First-principles data

* CdCu [P4/mmm, No. 123]: N12 density of states within about 0.2 eV of the Fermi level 0.253 states/eV per atom, mean Fermi velocity 14.06 10⁵ m/s
* CsLiS [P-6m2, No. 187]: PBEsol lowest optical phonon at the zone centre (negative if imaginary) 104.7 cm⁻¹, mean electronic relative permittivity 4.102, mean lattice thermal conductivity at 300 K 2.862 W/(m K), lattice thermal conductivity across the c axis at 300 K 3.148 W/(m K), lattice thermal conductivity along the c axis at 300 K 2.291 W/(m K), mean lattice thermal conductivity at 300 K with a single isotope of each element 2.907 W/(m K)
* Ru2PtCuAl2 [C2, No. 5]: AM05 density of states within about 0.2 eV of the Fermi level 0.637 states/eV per atom
* LiCuHfBr6 [R3, No. 146], shear strain of +1.5% between the [1-100] and [0001] directions: mBEEF calculated smallest direct gap 2.228 eV
* theta-Al2Cu [I4/mcm]: PBEsol volume 14.4 Å³ per atom [experiment: volume 14.96 Å³/atom (diffraction)]
* CsLaPbF6 [P3, No. 143]: HSE06 (remark: doubtful) hole mass (harmonic mean over directions) 7.352 m_e
* Pt4Se3S [I-42m, No. 121]: PET-OMAD-S (machine-learned potential) bulk modulus 109 GPa
* PdTeSe [P3m1, No. 156]: r2SCAN lattice constant a 3.924 Å, lattice constant c 5.063 Å, density 7.699 g/cm³, mean distance to the nearest neighbour 2.618 Å, shortest distance from Pd to another atom 2.595 Å
* TiSiC2 [P3m1]: r2SCAN formation energy -0.26 eV per atom
* Hf2Ni [I4/mcm, No. 140]: LDA volume 16.6 Å³ per atom [experiment: volume 17.95 Å³/atom (diffraction)]
* CaNi2SiAs [I4mm, No. 107]: PET-OMat-S (machine-learned potential) formation energy -0.67 eV per atom
* Hf3Cu2 [I4/mmm], at 4 GPa: PBEsol lowest optical phonon at the zone centre (negative if imaginary) 88.56 cm⁻¹
* Tl2Sn2S3 [C2/m, No. 12]: PET-MAD-S 1.6 (machine-learned potential) volume 27.4 Å³ per atom
* Ti2SiMoC4 [P3m1, No. 156]: HSE06 density of states within about 0.2 eV of the Fermi level 0.206 states/eV per atom
* Sb2SSeTe [P2_1/m, No. 11]: HSEsol calculated smallest direct gap 0.611 eV
* Ti6In2N [P-3m1, No. 164], lattice parameters set to Ti6Al2N values: vdW-DF2 density of states within about 0.2 eV of the Fermi level 1.161 states/eV per atom
* Hf2TaVC4 [Cmmm, No. 65], lattice parameters set to Hf2TaNbC4 values: HSE06 calculated band gap 0.00 eV
* CsRbBr2 [R-3m, No. 166]: r2SCAN+rVV10+SOC formation energy -2.16 eV per atom
* La3In2Si [P-3m1, No. 164]: optPBE-vdW formation energy -0.52 eV per atom
* Pt8NiPd [P4/m, No. 83], (001)-plane biaxial strain: -0.8%: r2SCAN lattice constant a 6.122 Å, density 19.34 g/cm³, mean distance to the nearest neighbour 2.685 Å
* RhCu5 [P4/mmm], on the lattice of AuCu5: HSE06 calculated band gap 0.00 eV
* BeZnTe2 [P3m1, No. 156], (0001)-plane biaxial strain: -0.75%: PBEsol lowest optical phonon at the zone centre (negative if imaginary) 50.76 cm⁻¹, mean lattice thermal conductivity at 300 K 21.21 W/(m K), lattice thermal conductivity across the c axis at 300 K 23.08 W/(m K), lattice thermal conductivity along the c axis at 300 K 17.46 W/(m K), mean lattice thermal conductivity at 300 K with a single isotope of each element 23.29 W/(m K)
* bulk Janus 3R-MoSSe, (0001)-plane biaxial strain: -1.5%: r2SCAN+D3(BJ) strain normal to the (0001) plane 0.873 %
* GeO2 [Ama2, No. 40]: PBEsol (remark: doubtful: two programs disagree under PBEsol) mean linear thermal expansion coefficient at 300 K 4.191 10⁻⁶/K [experiment: GeO2 (amorphous, glass): linear thermal expansion coefficient 7.63 10⁻⁶/K (298 to 573 K)]
* BaZnInSn [R3m]: rev-vdW-DF2 volume 31.2 Å³ per atom
* SrB2PtO6 [R-3], +3% biaxial strain in the (11-20) plane: r2SCAN (remark: without LO-TO splitting) highest zone-center phonon frequency 1267 cm⁻¹
* Ag4Au2TaNbSe8 [P-4m2, No. 115]: r2SCAN+SOC calculated band gap 1.37 eV
* MgGa2S2Te2 [C2, No. 5]: r2SCAN+rVV10 volume 26.7 Å³ per atom
* cubic AlN [F-43m, No. 216], uniaxial strain ε = -1.5% along [111]: MACE-MPA-0 (machine-learned potential) volume 10.6 Å³ per atom [experiment: unstrained AlN (P63mc): volume 10.43 Å³/atom (diffraction)]
* Li7TaO6 [R3, No. 146], +2.4% strain along [0001], no Poisson relaxation: r2SCAN calculated smallest direct gap 5.175 eV
* Pt5S3Se5Te2 [P3m1, No. 156]: r2SCAN+D3(BJ) lattice constant a 3.731 Å, lattice constant c 26.28 Å, density 9.025 g/cm³, mean distance to the nearest neighbour 2.504 Å, shortest distance from S to its first shell of neighbours 2.444 Å, longest distance from S to its first shell of neighbours 2.445 Å
* Y4RuNi [I422, No. 97]: HSE06 calculated band gap 0.00 eV